Formula  Space group  Case  Functional  Remark  Result  experiment
TiMoN2  Imm2  -  GGA-PBEsol  without LO-TO splitting  top optical phonon 632 cm-1  -
AlB2N2P  I-4m2  -  PET-MAD-S 1.6 (machine-learned potential)  -  bulk modulus 207 GPa  -
Rb4IF3  Pm-3m  -  WC  -  mean electron mass 0.47 m_e  -
3C-SiC  F-43m  +2% uniaxial strain along [110]  PET-OMat-S (machine-learned potential)  -  energy relative to the unstrained cell 5.397 meV/atom; uniaxial stress, positive in tension 8.258 GPa  -
alpha-cristobalite silica  P4_12_12  -  LDA  -  volume 14 Å³/atom  volume 14.40 Å³/atom (338 K, diffraction)
zinc germanium nitride  R-3m  +1.2% biaxial strain parallel to (0001)  GGA-PBEsol  -  longitudinal speed of sound in a polycrystal 6.709 km/s; transverse speed of sound in a polycrystal 3.595 km/s; elastic Debye temperature 561.2 K  -
MgBe7  P-6m2  -  PET-OMAD-S (machine-learned potential)  doubtful: the cell and its end members may not have kept one structure  energy of mixing from Be and Mg in the P63/mmc structure 246.6 meV/atom  -
IrSn2  Fm-3m  -  r²SCAN  -  volume 22 Å³/atom  volume 21.22 Å³/atom (diffraction)
LiIn  Pm-3m  -  r²SCAN  -  phonon-limited resistivity at 300 K 13 μΩ cm  -
B2 ruthenium aluminide  Pm-3m  -1.5% biaxial strain parallel to (111)  GGA-PBEsol  -  resistivity from phonons at 300 K (in the basal plane) 6.311 μΩ cm; resistivity from phonons at 300 K (along c) 6.572 μΩ cm; electron-phonon coupling constant λ 0.363; electrons' mean free path at 300 K 9.149 nm  unstrained RuAl (Pm-3m): resistivity 14.3 μΩ cm (polycrystal, 300 K, van der Pauw)
D022 titanium trialuminide  -  3 GPa  r²SCAN  -  density of states within about 0.2 eV of the Fermi level 0.396 states/eV per atom; mean Fermi velocity 5.044 10⁵ m/s  -
ScPt2  Fd-3m  -  GGA-PBEsol  -  bulk modulus 202 GPa  -
wurtzite ZnS  P63mc  -3% biaxial strain in the (0001) plane  GW (G0W0@LDA)  -  calculated band gap 3.4 eV  unstrained ZnS (2H, P63mc): band gap 3.91 eV (2 K, gap at Gamma)
cubic perovskite potassium zinc fluoride  -  3 GPa  r²SCAN  -  lattice constant a 4.008 Å; density 4.165 g/cm³; mean distance to the nearest neighbour 2.170 Å; shortest distance from F to its first shell of neighbours 2.004 Å; longest distance from F to its first shell of neighbours 2.004 Å; change in volume -3.085 %  KZnF3 (Pm-3m) at ambient pressure: a = 4.055 Å; KZnF3 (perovskite, Pm-3m) at ambient pressure: density 4.02 g/cm³
CaAuAs  F-43m  -  LDA  -  lowest optical phonon at the zone centre (negative if imaginary) 106.8 cm⁻¹  -
Cd2ZnSeTe2  I-4m2  -  Stillinger-Weber (force field)  -  lowest optical phonon at the zone centre (negative if imaginary) 64.08 cm⁻¹  -
trigonal BaSi2  P-3m1  -  GGA-PBEsol  -  density 4.381 g/cm³; mean distance to the nearest neighbour 2.696 Å; lattice constant a 4.036 Å; lattice constant c 5.200 Å; mean distance from the Ba site to its 6 nearest neighbours 3.268 Å  density 4.26 g/cm³ (high-pressure form, EuGe2 type), a = 4.065, c = 5.347 Å (polycrystal, powder XRD)
AgRh3  Pm-3m  -  GGA-PBEsol  -  energy of mixing from Rh and Ag in the Fm-3m structure 297.8 meV/atom; shear modulus (Hill average) 96.73 GPa; Young's modulus (Hill average) 255.3 GPa; highest zone-centre vibration of the computed cell 230.7 cm⁻¹; Poisson's ratio (Hill average) 0.320; longitudinal speed of sound in a polycrystal 5.484 km/s  -
ordered Na0.5Li0.5Br  P4/mmm  -  PBE+D3(BJ)  -  energy of mixing from NaBr and LiBr in the Fm-3m structure 32.32 meV/atom  -
GaBAs2  P-4m2  +2.4% biaxial strain in the (001) plane, other dimensions held  MACE-MPA-0 (machine-learned potential)  -  energy relative to the unstrained cell 10.88 meV/atom; mean in-plane stress, positive in tension 3.745 GPa  -
titanium diantimonide  I4/mcm  +1.5% biaxial strain parallel to (001)  r²SCAN  doubtful  resistivity from phonons at 300 K (in the basal plane) 66.58 μΩ cm; resistivity from phonons at 300 K (along c) 43.77 μΩ cm; electron-phonon coupling constant λ 0.114; electrons' mean free path at 300 K 14.45 nm  -
niobium  Im-3m  +1.5% biaxial strain parallel to (001)  GGA-PBE  -  resistivity times mean free path, ρλ (in the basal plane) 3.945 10⁻¹⁶ Ω m²; resistivity times mean free path, ρλ (along c) 3.761 10⁻¹⁶ Ω m²  -
AlB2N3  I-4m2  +1% biaxial strain parallel to (100)  GGA-PBEsol  without LO-TO splitting  top optical phonon 1089 cm-1  -
palladium  Fm-3m  -1% biaxial strain parallel to (001)  GGA-PBEsol  -  volume 14 Å³/atom  unstrained Pd (Fm-3m): volume 14.75 Å³/atom (diffraction)